Calculated properties

orthorhombic ordered LiTa0.5Nb0.5O3 (space group Amm2, no. 38), under biaxial strain of +1.5% in the (100) plane by PBE -> unit-cell parameter a 5.633 Å, lattice parameter b 6.735 Å, c-axis length 7.748 Å, mass per unit volume 4.336 g/cm^3, nearest-neighbor distance averaged over all atoms 1.917 Å, min. Li–1NN distance 2.003 Å
orthorhombic Cl2F2Ti (space group Cmmm, no. 65), under biaxial strain of -0.5% in the (010) plane by r2SCAN+D3(BJ) -> unit-cell parameter a 3.866 Å, lattice parameter b 14.91 Å, c-axis length 3.862 Å, mass per unit volume 2.339 g/cm^3, nearest-neighbor distance averaged over all atoms 2.050 Å, min. Ti–1NN distance 1.931 Å
SnPb3Se4 (space group Cmmm) by PBE -> unit-cell parameter a 8.727 Å, lattice parameter b 12.34 Å, c-axis length 4.360 Å, mass per unit volume 7.473 g/cm^3, nearest-neighbor distance averaged over all atoms 3.067 Å, min. Se–1NN distance 3.050 Å
rhombohedral Al2N5Sc2Y (space group R3m, no. 160), under biaxial strain of -1% in the (0001) plane by PBEsol -> unit-cell parameter a 3.083 Å, c-axis length 38.20 Å, mass per unit volume 4.798 g/cm^3, nearest-neighbor distance averaged over all atoms 2.166 Å, min. Sc–1NN distance 2.205 Å, distance from Sc to its farthest first-shell neighbor 2.212 Å
monoclinic ordered Sn0.125Si0.875C (space group Pm, no. 6), under biaxial strain of -0.75% in the (001) plane by PBE -> unit-cell parameter a 5.430 Å, lattice parameter b 3.128 Å, c-axis length 10.37 Å, mass per unit volume 3.877 g/cm^3, nearest-neighbor distance averaged over all atoms 1.897 Å, min. Sn–1NN distance 2.064 Å
monoclinic GeNiPt3Si3 (space group Pm, no. 6) by PBE -> unit-cell parameter a 5.548 Å, lattice parameter b 3.597 Å, c-axis length 6.005 Å, mass per unit volume 11.10 g/cm^3, nearest-neighbor distance averaged over all atoms 2.421 Å, conventional unit cell angle β 90.57 deg
tetragonal O6Sc2SiZn (space group I4/m, no. 87), P = 4 GPa by LDA -> unit-cell parameter a 5.072 Å, c-axis length 7.126 Å, mass per unit volume 5.061 g/cm^3, nearest-neighbor distance averaged over all atoms 1.828 Å, min. O–1NN distance 1.691 Å, distance from O to its farthest first-shell neighbor 1.872 Å
orthorhombic GaN6Sc4Y (space group Cmmm, no. 65), under biaxial strain of +0.8% in the (010) plane by r2SCAN -> unit-cell parameter a 4.599 Å, lattice parameter b 13.47 Å, c-axis length 4.594 Å, mass per unit volume 4.932 g/cm^3, nearest-neighbor distance averaged over all atoms 2.215 Å, min. Ga–1NN distance 2.202 Å
Co2NiCu (space group Pmm2), -1.2% biaxial strain in the (001) plane by PBEsol -> unit-cell parameter a 2.431 Å, lattice parameter b 4.011 Å, c-axis length 4.300 Å, mass per unit volume 9.509 g/cm^3, nearest-neighbor distance averaged over all atoms 2.431 Å, min. Ni–1NN distance 2.431 Å
LiVTe3O12 (space group P2) by PBE+U -> unit-cell parameter a 4.914 Å, lattice parameter b 8.432 Å, c-axis length 5.192 Å, conventional unit cell angle β 92.90 deg
rhombohedral ordered ZnSe0.5Te0.5 (space group R3m, no. 160), under biaxial strain of +1.2% in the (0001) plane by PBEsol -> unit-cell parameter a 4.191 Å, c-axis length 80.39 Å, mass per unit volume 5.498 g/cm^3, nearest-neighbor distance averaged over all atoms 2.508 Å, min. Te–1NN distance 2.595 Å, distance from Te to its farthest first-shell neighbor 2.630 Å
monoclinic NiSi8Ti7 (space group Cm, no. 8), under biaxial strain of +1.6% in the (100) plane by PBEsol -> unit-cell parameter a 9.885 Å, lattice parameter b 7.348 Å, c-axis length 8.197 Å, mass per unit volume 4.408 g/cm^3, nearest-neighbor distance averaged over all atoms 2.460 Å, min. Si–1NN distance 2.393 Å
orthorhombic Cu7MnSb4 (space group Amm2, no. 38) by PBE -> unit-cell parameter a 4.033 Å, lattice parameter b 8.049 Å, c-axis length 12.42 Å, mass per unit volume 8.127 g/cm^3, nearest-neighbor distance averaged over all atoms 2.629 Å, min. Mn–1NN distance 2.603 Å
tetragonal MoNW (space group I4_1md, no. 109), -1% strain applied along the [110] axis by PBEsol -> unit-cell parameter a 4.222 Å, c-axis length 7.955 Å, mass per unit volume 13.77 g/cm^3, nearest-neighbor distance averaged over all atoms 2.092 Å, min. N–1NN distance 2.091 Å, distance from N to its farthest first-shell neighbor 2.113 Å
orthorhombic Ge2NiPd (space group Pmc2_1, no. 26), -1.5% strain applied along the [010] axis by PBEsol -> unit-cell parameter a 3.496 Å, lattice parameter b 5.919 Å, c-axis length 5.562 Å, mass per unit volume 8.958 g/cm^3, nearest-neighbor distance averaged over all atoms 2.390 Å, min. Ge–1NN distance 2.364 Å
cubic AlCo4Ti (space group F-43m, no. 216) by r2SCAN -> unit-cell parameter a 6.530 Å, mass per unit volume 7.410 g/cm^3, nearest-neighbor distance averaged over all atoms 2.430 Å
antiperovskite Fe3NNi by PBEsol -> unit-cell parameter a 3.730 Å, mass per unit volume 7.686 g/cm^3, nearest-neighbor distance averaged over all atoms 2.020 Å, min. Ni–1NN distance 2.638 Å, distance from Ni to its farthest first-shell neighbor 2.638 Å; vs expt.: a = 3.79 Å (cubic antiperovskite)
In2GaAlN4 (space group Pm), -1% uniaxial strain along [001] by PBEsol -> unit-cell parameter a 5.484 Å, lattice parameter b 3.343 Å, c-axis length 5.710 Å, mass per unit volume 6.065 g/cm^3, nearest-neighbor distance averaged over all atoms 1.962 Å, min. Ga–1NN distance 1.920 Å
trigonal ordered ZnS0.75Se0.25 (space group P3m1, no. 156), under biaxial strain of +1% in the (0001) plane by PBEsol -> unit-cell parameter a 3.873 Å, c-axis length 12.49 Å, mass per unit volume 4.468 g/cm^3, nearest-neighbor distance averaged over all atoms 2.340 Å, min. Zn–1NN distance 2.321 Å, distance from Zn to its farthest first-shell neighbor 2.442 Å
tetragonal AsNb (space group I4_1md, no. 109), +2.4% strain applied along the [001] axis by PBEsol -> unit-cell parameter a 3.416 Å, c-axis length 11.87 Å, mass per unit volume 8.049 g/cm^3, nearest-neighbor distance averaged over all atoms 2.610 Å, min. As–1NN distance 2.610 Å, distance from As to its farthest first-shell neighbor 2.615 Å; vs expt.: unstrained AsNb (I41md): a = 3.449, c = 11.665 Å; unstrained AsNb (tetragonal, I41md): density 7.93 g/cm³
rhombohedral CrO6Pd3Rb2 (space group R-3m, no. 166) by PBE+U -> unit-cell parameter a 6.087 Å, c-axis length 19.83 Å
monoclinic Hf5N8Nb3 (space group P2/m, no. 10), -0.5% strain applied along the [100] axis by PBE -> unit-cell parameter a 6.395 Å, lattice parameter b 4.487 Å, c-axis length 7.082 Å, mass per unit volume 11.73 g/cm^3, nearest-neighbor distance averaged over all atoms 2.213 Å, min. N–1NN distance 2.182 Å
orthorhombic ordered Hf0.25Zr0.25Ti0.5S2 (space group Cmm2, no. 35) by PBE -> unit-cell parameter a 8.495 Å, lattice parameter b 8.505 Å, c-axis length 7.143 Å, mass per unit volume 4.002 g/cm^3, nearest-neighbor distance averaged over all atoms 2.397 Å, min. S–1NN distance 2.332 Å
trigonal ordered Mg0.25Cd0.25Zn0.5S (space group P3m1, no. 156), under biaxial strain of -1.5% in the (0001) plane by r2SCAN -> unit-cell parameter a 3.877 Å, c-axis length 13.10 Å, mass per unit volume 3.852 g/cm^3, nearest-neighbor distance averaged over all atoms 2.364 Å, min. Mg–1NN distance 2.405 Å, distance from Mg to its farthest first-shell neighbor 2.449 Å